Computed values

Q: What does GGA-PBE give for NbV2N3 [P-3m1] (remark: doubtful: it includes the strain energy of another functional's geometry)?
A: The enthalpy of formation is -0.95 eV per atom.

Q: What does AM05 give for HfPN3 [Amm2] (remark: doubtful)?
A: The harmonic mean of the directional hole effective masses is 0.877 m0.

Task: estimate the GGA-PBE result for NaInO [P4/mmm].
Answer: B_0 44 GPa

Task: estimate the PET-OMAD-S+D3(BJ) (machine-learned potential) result for CuSbCl4 [C2/m].
Answer: lowest optical phonon frequency at Γ (imaginary shown as negative) -75.68 1/cm

Task: estimate the r2SCAN+D3(BJ) result for SnTi2TaSe8 [P2/m] (at 2 GPa).
Answer: distance from Ta to its farthest first-shell neighbor 2.586 Å and change in cell volume -5.018 %

Task: estimate the DFT-LDA result for Sn2Ge2Se3Te3 [Cm].
Answer: calculated density 6.612 g/cc, mean distance to the closest neighbouring atom 2.738 Å, a-axis lattice constant 18.88 Å, length of lattice vector b 4.018 Å, c-axis lattice parameter 6.719 Å and angle β between the conventional lattice vectors a and c 98.98 degrees

Task: estimate the r²SCAN result for hexagonal close-packed aluminum (at 4.5 GPa).
Answer: electronic density of states near the Fermi level (within about 0.2 eV) 0.376 states/eV per atom and ⟨v_F⟩ 14.93 10⁵ m/s

Q: What does GGA-PBE give for PbBaCs2Cl6 [P4/mmm] (at 6 GPa)?
A: The average volume per atom is 33.6 Å3/atom.

Task: estimate the GGA-PBE result for a two-dimensional crystal of bismuth chloride (on the lattice of YCl3) (remark: doubtful).
Answer: harmonic mean of the directional hole effective masses 4.711 m0

Q: What does GGA-PBE give for MoW2 [P-3m1] (+3% biaxial strain in the (0001) plane, other dimensions held)?
A: The electronic density of states near the Fermi level (within about 0.2 eV) is 0.511 states/eV per atom, the ⟨v_F⟩ is 7.273 10⁵ m/s, the energy relative to the unstrained structure is 56.19 meV per atom and the half-trace of the in-plane stress tensor (compression negative) is 17.54 GPa.

Task: estimate the GW (G0W0@PBE) result for Ga2PAs [P-4m2].
Answer: calculated electronic band gap 1.81 eV
As measured, GaP0.5As0.5 (alloy, F-43m) has a band gap of 2.05 eV.

Q: What does GGA-PBE give for CoRu [P-3m1] (on the lattice of RuRh)?
A: The mean distance to the closest neighbouring atom is 2.629 Å and the ⟨d_NN⟩ (Co site, 12-fold coordination) is 2.691 Å.

Q: What does PET-OMAD-S+D3(BJ) (machine-learned potential) give for BiSbTe3 [P2_1/m]?
A: The average volume per atom is 30.6 Å3/atom.

Task: estimate the PET-MAD-S 1.6 (machine-learned potential) result for SbAl2PAs2 [Imm2].
Answer: average volume per atom 25.4 Å3/atom

Task: estimate the PET-OMAD-S (machine-learned potential) result for vacancy-ordered double perovskite potassium hexachlorotitanate.
Answer: average volume per atom 25.6 Å3/atom
Experiment gives it a volume of 26.08 Å³/atom (diffraction).

Q: What does GGA-PBEsol give for ZrHfPb2O6 [P4mm]?
A: The calculated minimum direct band gap is 2.408 eV.

Q: What does PBE+D3(BJ) give for InKAg2F6 [Fm-3m] (remark: doubtful: it includes the strain energy of another functional's geometry)?
A: The enthalpy of formation is -1.76 eV per atom.

Task: estimate the GGA-PBE result for L11 PtCu [R-3m].
Answer: a-axis lattice constant 2.736 Å, c-axis lattice parameter 13.00 Å, calculated density 15.29 g/cc, mean distance to the closest neighbouring atom 2.681 Å, shortest Pt nearest-neighbour distance 2.681 Å and distance from Pt to its farthest first-shell neighbor 2.736 Å
In the lab, it shows a = 2.7, c = 12.9 Å (L1_1 (rhombohedral, ordered)). In the lab, PtCu (hongshiite, R-3m) shows a density of 15.75 g/cm³.

Q: What does DFT-LDA give for Pb3Ba [R-3m] (+1% uniaxial strain along [0001])?
A: The electronic density of states near the Fermi level (within about 0.4 eV) is 0.477 states/eV per atom, the energy relative to the unstrained structure is 0.610 meV per atom and the longitudinal stress in uniaxial tension (+) or compression (−) is 0.652 GPa.

Q: What does PET-OMat-S (machine-learned potential) give for palladium monosilicide [F-43m] (at 12 GPa) (remark: without LO-TO splitting)?
A: The maximum zone-center phonon frequency (no LO-TO splitting) is 389 1/cm.

Q: What does PET-OMat-S (machine-learned potential) give for Hg4P [R-3m] (remark: doubtful: it relaxed to a cell whose proportions differ from the given one's by over 8%)?
A: The average volume per atom is 24.5 Å3/atom.

Q: What does GGA-PBE give for WHfSbP [Imm2] (+2.4% biaxial strain in the (001) plane, other dimensions held) (remark: doubtful)?
A: The electronic density of states near the Fermi level (within about 0.2 eV) is 0.174 states/eV per atom and the ⟨v_F⟩ is 3.677 10⁵ m/s.

Q: What does GGA-PBEsol give for TiMg4SiO8 [F-43m] (remark: doubtful)?
A: The electron effective mass m* is 3.66 m0.

Q: What does rVV10 give for Bi2Se [P-3m1] (+1% biaxial strain in the (0001) plane) (remark: doubtful)?
A: The energy relative to the unstrained structure is 1.409 meV per atom.

Q: What does PET-MAD-S 1.6 (machine-learned potential) give for GaW4Se8 [F-43m] (remark: without LO-TO splitting)?
A: The maximum zone-center phonon frequency (no LO-TO splitting) is 305 1/cm.

Task: estimate the MACE-MPA-0 (machine-learned potential) result for MoAg [Cmmm] (+1.6% biaxial strain in the (001) plane, other dimensions held).
Answer: energy relative to the unstrained structure 12.68 meV per atom and half-trace of the in-plane stress tensor (compression negative) 7.304 GPa

Q: What does r²SCAN give for Ru3W [Pm-3m]?
A: The c44 is 236.7 GPa, the ν_H is 0.272, the polycrystalline P-wave velocity is 6.261 km/s, the speed of sound (shear waves, polycrystal) is 3.503 km/s and the Debye characteristic temperature from elastic data is 480.0 K.

Q: What does GGA-PBEsol give for VTiO4 [I4_1md] (+2.25% biaxial strain in the (001) plane)?
A: The net magnetic moment μ is 0.17 μB/atom.

Task: estimate the GFN1-xTB (tight binding) result for Sn4Ge7Si [P3m1] (+1.6% biaxial strain in the (0001) plane).
Answer: average volume per atom 27.2 Å3/atom

Q: What does HSE06+D3(BJ) give for In3P2As [P3m1]?
A: The calculated minimum direct band gap is 1.019 eV.

Q: What does DFT-LDA give for CuSr2O2I2 [I4/mmm] (-2.4% uniaxial strain along [110], other dimensions held)?
A: The energy relative to the unstrained structure is 5.721 meV per atom and the longitudinal stress in uniaxial tension (+) or compression (−) is -3.638 GPa.

Q: What does optB88-vdW give for GeBi3SbSe7 [P3m1]?
A: The enthalpy of formation is -0.36 eV per atom.